Simulation summary

Task: estimate the SevenNet-l3i5 (machine-learned potential) result for La2SeSHF (P-6m2) ((2,2) superlattice).
Answer: average volume per atom 19.8 A^3/atom

Task: estimate the PET-OMat-S (machine-learned potential) result for InGaS2Te (Cc).
Answer: average volume per atom 29.9 A^3/atom

Task: estimate the PBE0 result for Cd3Sc3Sb3SeS2 (Cm).
Answer: average volume per atom 31.0 A^3/atom

Q: What does DFT-r2SCAN give for CsNbO3 (cesium metaniobate) (P4mm)?
A: The average volume per atom is 18.1 A^3/atom.
Experiment gives CsNbO3 (P21/c) a volume of 18.67 Å³/atom (diffraction).

Q: What does PET-OMat-S (machine-learned potential) give for Hf3SnO8 (I-42m)?
A: The average volume per atom is 11.4 A^3/atom.

Q: What does DFT-PBEsol give for HgPb3Sn2Te6 (C2/m)?
A: The average volume per atom is 31.5 A^3/atom.

Task: estimate the DFT-PBEsol result for Rb2MgI4 (I4/mmm).
Answer: average volume per atom 42.5 A^3/atom

Q: What does r²SCAN+D3(BJ) give for BSeCl (Amm2) (+2% uniaxial strain along [010])?
A: The average volume per atom is 24.9 A^3/atom.

Task: estimate the DFT-r2SCAN result for FrRb2I2Br (Cm).
Answer: average volume per atom 51.0 A^3/atom

Task: estimate the DFT-r2SCAN result for quartz-type germanium oxide (+1.6% strain applied along the [1-100] axis).
Answer: average volume per atom 13.7 A^3/atom
When unstrained GeO2 (P3121) is measured, the volume is 13.54 Å³/atom (298 K, diffraction).

Q: What does MACE-MPA-0 (machine-learned potential) give for ScNbGa (P4/nmm)?
A: The average volume per atom is 19.7 A^3/atom.

Task: estimate the DFT-r2SCAN result for Mo4SnPN2 (P-6m2).
Answer: average volume per atom 14.0 A^3/atom

Q: What does DFT-r2SCAN give for V2TaC2 (C2/c)?
A: The average volume per atom is 11.1 A^3/atom.

Q: What does r²SCAN+D3(BJ)-ATM give for NaCaAt3 (P6_3/mmc)?
A: The average volume per atom is 47.3 A^3/atom.

Task: estimate the DFT-PBEsol result for MgZnHfTiN4 (P2/m) (-1.2% biaxial strain in the (001) plane).
Answer: average volume per atom 10.2 A^3/atom

Q: What does PET-MAD-S 1.6 (machine-learned potential) give for LuSc3In4 (I4/mmm)?
A: The average volume per atom is 22.9 A^3/atom.

Task: estimate the AM05 result for VGe2W3 (P4/mmm).
Answer: average volume per atom 14.7 A^3/atom

Q: What does DFT-r2SCAN give for Cu3YAl2O6 (C2/m)?
A: The average volume per atom is 11.5 A^3/atom.

Q: What does DFT-HSE06 give for PdZr2 (I4/mcm)?
A: The average volume per atom is 20.1 A^3/atom.
Experimentally, PdZr2 (I4/mmm) has a volume of 19.87 Å³/atom (diffraction).

Task: estimate the HSEsol result for Ba3NiO4 (R-3c) (-2.4% strain applied along the [11-20] axis).
Answer: average volume per atom 17.6 A^3/atom

Task: estimate the DFT-HSE06 result for TaRh3 (P6_3/mmc).
Answer: average volume per atom 14.2 A^3/atom
Experiment gives TaRh3 (Pm-3m) a volume of 14.38 Å³/atom (diffraction).

Task: estimate the PET-OMat-S (machine-learned potential) result for Sc9NiPd2 (Immm).
Answer: average volume per atom 20.9 A^3/atom

Q: What does DFT-r2SCAN give for RuRhPt2Al4 (P4mm)?
A: The average volume per atom is 13.8 A^3/atom.

Task: estimate the DFT-HSE06 result for HfS2 (Pbcn).
Answer: average volume per atom 21.8 A^3/atom